DFT results

1. ScNbSi<sub>4</sub> in I4/mmm: PET-OMat-S (machine-learned potential) (remark: without LO-TO splitting) top optical phonon 408 cm-1
2. Sn<sub>2</sub>ZrHfO<sub>6</sub> in Pmm2: MACE-MPA-0 (machine-learned potential) (remark: without LO-TO splitting) top optical phonon 660 cm-1
3. rock-salt vanadium monohydride: MACE-MPA-0 (machine-learned potential) (remark: without LO-TO splitting) top optical phonon 953 cm-1
4. Nb<sub>2</sub>Cd<sub>3</sub>Sb<sub>4</sub> in P-43m: MACE-MPA-0 (machine-learned potential) (remark: without LO-TO splitting) top optical phonon 159 cm-1
5. BaPbSn<sub>2</sub>O<sub>6</sub> in Amm2: GGA-PBEsol (remark: without LO-TO splitting) top optical phonon 690 cm-1
6. In<sub>5</sub>BP<sub>6</sub> in Cm: PET-OMat-S (machine-learned potential) (remark: without LO-TO splitting) top optical phonon 552 cm-1
7. Ba<sub>2</sub>SrTi<sub>3</sub>O<sub>9</sub> in Cm: SevenNet-l3i5 (machine-learned potential) (remark: without LO-TO splitting) top optical phonon 754 cm-1
8. boron nitride in P-6m2, -1% biaxial strain in the (0001) plane: GFN1-xTB (tight binding) (remark: without LO-TO splitting) top optical phonon 1316 cm-1; vs experimental value: unstrained BN (hexagonal, AA' stacking, P63/mmc): highest zone-centre phonon = 1367 cm⁻¹ (infrared spectroscopy)
9. Sc<sub>2</sub>InN<sub>3</sub> in I4/mmm, -0.75% uniaxial strain along [001]: GGA-PBE (remark: without LO-TO splitting) top optical phonon 568 cm-1
10. Y<sub>3</sub>InC in Pm-3m, +2.4% biaxial strain in the (110) plane: PET-OMat-S (machine-learned potential) (remark: without LO-TO splitting) top optical phonon 316 cm-1
11. SiGe in P-6m2, -0.5% biaxial strain in the (10-10) plane: GGA-PBEsol (remark: without LO-TO splitting) top optical phonon 469 cm-1; vs experimental value: Si0.5Ge0.5 (diamond-type random alloy, Fd-3m): highest zone-centre phonon = 490 cm⁻¹ (film, 300 K, Raman scattering)
12. Ta2NbPSe10 in Pmm2: SevenNet-l3i5 (machine-learned potential) (remark: without LO-TO splitting) top optical phonon 309 cm-1
13. Ca<sub>6</sub>AuSiN<sub>2</sub> in Fm-3m: GGA-PBEsol (remark: without LO-TO splitting) top optical phonon 412 cm-1
14. Sc<sub>4</sub>Al<sub>3</sub>N<sub>7</sub> in Cm: PET-OMat-S (machine-learned potential) (remark: without LO-TO splitting) top optical phonon 693 cm-1
15. silver(II) oxide in P4<sub>2</sub>/mmc: PET-OMat-S (machine-learned potential) (remark: without LO-TO splitting) top optical phonon 432 cm-1
16. WSSe, 2D slab, -1% biaxial strain in its plane: GFN1-xTB (tight binding) (remark: without LO-TO splitting) top optical phonon 427 cm-1
17. Pb<sub>3</sub>Sb in Pm: DFT-LDA (remark: without LO-TO splitting) top optical phonon 90 cm-1
18. PbCd<sub>3</sub>S<sub>4</sub> in R3m: SevenNet-0 (machine-learned potential) (remark: without LO-TO splitting) top optical phonon 269 cm-1
19. Cd<sub>4</sub>Zn<sub>2</sub>S<sub>5</sub>Te in P3m1, at 2 GPa: GGA-PBE (remark: without LO-TO splitting) top optical phonon 324 cm-1
20. cubic lead titanate in Pm-3m: GGA-PBEsol (remark: without LO-TO splitting) top optical phonon 487 cm-1; vs experimental value: PbTiO3 (tetragonal perovskite, P4mm): highest zone-centre phonon = 626.8 cm⁻¹ (ceramic, 300 K, unpolarised Raman)
21. Zn<sub>4</sub>SeTe<sub>3</sub> in R3m: PET-MAD-S 1.6 (machine-learned potential) (remark: without LO-TO splitting) top optical phonon 217 cm-1
22. germanium phosphide, 2D slab: DFT-LDA (remark: without LO-TO splitting) top optical phonon 378 cm-1
23. alpha-magnesium chloride, +2.4% biaxial strain in the (0001) plane, other dimensions held: PBE+D2 (remark: without LO-TO splitting) top optical phonon 320 cm-1
24. CsH<sub>2</sub>SbO<sub>4</sub> in P2<sub>1</sub>: GGA-PBE (remark: without LO-TO splitting) top optical phonon 2390 cm-1